{"formula": "GeS2", "sg": "Pa-3", "experiment": "GeS2 (amorphous): bulk modulus 13.5 GPa", "xc": "vdW-DF-cx", "bulk elastic modulus [GPa]": 78}
{"formula": "Ba₂CeCrS₆", "sg": "P4/mmm, tetragonal", "xc": "PET-OMat-S (machine-learned potential)", "bulk elastic modulus [GPa]": 52}
{"formula": "NaSrIn₃P₄", "sg": "P4̄3m, cubic", "xc": "GGA-PBEsol", "bulk elastic modulus [GPa]": 49}
{"formula": "ScGaAl₂O₆", "sg": "R3, rhombohedral", "xc": "GGA-PBE", "bulk elastic modulus [GPa]": 198}
{"formula": "cubic SrSnO3", "sg": "Pm-3m", "xc": "GGA-PBE", "bulk elastic modulus [GPa]": 141}
{"formula": "Ba₂FeWO₆ double perovskite", "sg": "Fm3̄m, cubic", "xc": "GGA-PBEsol", "bulk elastic modulus [GPa]": 153}
{"formula": "SiC₇", "sg": "P4̄3m, cubic", "xc": "GGA-PBE", "bulk elastic modulus [GPa]": 333}
{"formula": "HfZrMo₂N₄", "sg": "Pmm2, orthorhombic", "xc": "SevenNet-0 (machine-learned potential)", "bulk elastic modulus [GPa]": 301}
{"formula": "ordered AlP₀.₅As₀.₅", "sg": "R3m, rhombohedral", "xc": "GGA-PBE", "bulk elastic modulus [GPa]": 75}
{"formula": "LuYOsZn", "sg": "F4̄3m, cubic", "xc": "PET-MAD-S 1.6 (machine-learned potential)", "bulk elastic modulus [GPa]": 97}
{"formula": "NiH", "sg": "Fm-3m", "experiment": "bulk modulus 191 GPa (gamma2, fcc metal lattice with octahedral H (rocksalt), powder, 300 K, x-ray diffraction equation of state)", "xc": "GGA-PBEsol", "bulk elastic modulus [GPa]": 226}
{"formula": "ordered Sn₀.₅Ge₀.₅", "sg": "F4̄3m, cubic", "xc": "WC", "bulk elastic modulus [GPa]": 52}